1. triclinic Ba<sub>11</sub>BiCu<sub>6</sub>O<sub>36</sub>W<sub>6</sub> in P1, #1: HSE06 hybrid DFT calculated band gap 1.67 eV
2. tetragonal AlCLi(001) slab in P4/nmm, #129: r2SCAN meta-GGA surface energy 0.95 J/m²
3. ScOI in Pmmn: rev-vdW-DF2 energy of formation -2.65 eV per atom
4. tetragonal Ge<sub>4</sub>O<sub>12</sub>SrY<sub>2</sub> in P4/nbm, #125: r2SCAN meta-GGA net moment 0.00 μB per atom
5. pyrochlore samarium digermanate: HSE06 hybrid DFT (remark: 4f moments left out) net moment 0.00 μB per atom
6. monoclinic O<sub>6</sub>Sn<sub>2</sub>Th in C2/m, #12: the study of doping limits (r²SCAN, against HSE06's band edges) p-type doping limit above the valence-band top 1.38 eV, n-type doping limit below the conduction-band bottom -0.13 eV
7. orthorhombic MoNbS<sub>4</sub>(010) slab in Pmmn, #59: r2SCAN meta-GGA work function 6.21 eV
8. trigonal hafnium(IV) telluride in P-3m1, #164: optB86b-vdW net moment 0.00 μB per atom
9. tetragonal Au<sub>7</sub>Zn in I4/mmm, #139: r2SCAN meta-GGA volume 17.1 Å³ per atom
10. NaAg3O4 in Pm-3n: HSE06 hybrid DFT volume 12.7 Å³ per atom
11. monoclinic GaO<sub>8</sub>Ti<sub>2</sub>V in P2/c, #13: r²SCAN+rVV10 shear modulus 68 GPa, Young's modulus 184 GPa
12. orthorhombic Bi<sub>2</sub>Cu<sub>2</sub>O<sub>8</sub>Sr<sub>3</sub> in Ccc2, #37: DFT (PBEsol) energy of formation -1.75 eV per atom
13. rhombohedral Cu<sub>21</sub>IrMg<sub>14</sub>Rh<sub>6</sub> in R-3, #148: r2SCAN meta-GGA bulk modulus 121 GPa
14. tetragonal CoLiPt<sub>2</sub> in P4/mmm, #123: r2SCAN meta-GGA shear modulus 61 GPa, Young's modulus 155 GPa
15. tetragonal Ba<sub>13</sub>O<sub>48</sub>Ta<sub>16</sub> in P4/mmm, #123: r2SCAN meta-GGA shear modulus 113 GPa, Young's modulus 286 GPa
16. monoclinic In<sub>5</sub>Se<sub>4</sub>Te<sub>4</sub> in P2/m, #10: r²SCAN+rVV10 bulk modulus 31 GPa
17. orthorhombic AgHgPd<sub>4</sub>Y in Cmmm, #65: r2SCAN meta-GGA energy of formation -0.55 eV per atom
18. rhombohedral Ge<sub>2</sub>Ir<sub>4</sub>O<sub>3</sub> in R-3m, #166: r2SCAN meta-GGA volume 16.3 Å³ per atom
19. monoclinic As<sub>6</sub>BiGa<sub>9</sub>Ge<sub>2</sub>(51-1) slab in C2, #5: r2SCAN meta-GGA surface energy 0.65 J/m²
20. ScZr3C4 in I4/mmm: r2SCAN meta-GGA shear modulus 146 GPa, Young's modulus 356 GPa
21. trigonal Cd<sub>2</sub>Li<sub>4</sub>P<sub>2</sub>Se in P-3m1, #164: a fit to the RPA's screening (on r²SCAN's bands) inverse range of the screening 1.17 Å⁻¹
22. rhombohedral silver tantalate in R-3c, #167: r²SCAN+rVV10 volume 12.0 Å³ per atom [experimental value: AgTaO3 (R3c): volume = 12.10 Å³/atom (diffraction)]
23. rhombohedral BiNa<sub>12</sub>Nb<sub>3</sub>O<sub>16</sub> in R3m, #160: r2SCAN meta-GGA energy of formation -2.20 eV per atom
24. rhombohedral KLaTe<sub>2</sub> in R-3m, #166: r²SCAN+rVV10 energy of formation -1.75 eV per atom
25. triclinic O<sub>8</sub>TeWZr in P1, #1: HSE06 hybrid DFT calculated least direct gap 3.54 eV, calculated band gap with spin-orbit coupling 3.21 eV
26. Hg3WO5 in P3m1: r2SCAN meta-GGA shear modulus 18 GPa, Young's modulus 49 GPa
27. trigonal GaInMnS<sub>4</sub> in P3m1, #156: r²SCAN+U+rVV10 density 4.02 g/cm³, energy above competing phases 105 meV/atom, states at Fermi level 0.05 per eV per atom
28. rhombohedral N<sub>4</sub>Yb<sub>4</sub>Zr in R-3m, #166: r2SCAN meta-GGA volume 15.6 Å³ per atom
29. Ti2W3N6 in P63/mcm, dilute O solute: r2SCAN meta-GGA heat of solution of O on N's site -2.40 eV, heat of solution of O on N's site at saturation 1.09 eV, change of volume by one atom of O on N's site 0.6 Å³
30. NaGdCl4 in P-1: an estimate of Ce³⁺'s light (PBEsol ΔSCF and a learned potential's force constants) estimated Stokes shift of Ce³⁺ 0.14 eV, estimated width of each of Ce³⁺'s two emission bands at 300 K 145 meV
31. tetragonal C<sub>2</sub>CaOZr<sub>2</sub> in P4/nmm, #129: r2SCAN meta-GGA density 5.45 g/cm³, energy above competing phases 81 meV/atom, cohesive energy 6.92 eV/atom, states at Fermi level 0.10 per eV per atom
32. tetragonal HgNiPd<sub>5</sub>RuSc<sub>8</sub> in P4/nmm, #129: r2SCAN meta-GGA density 7.26 g/cm³, energy above competing phases 53 meV/atom, cohesive energy 4.74 eV/atom, states at Fermi level 0.60 per eV per atom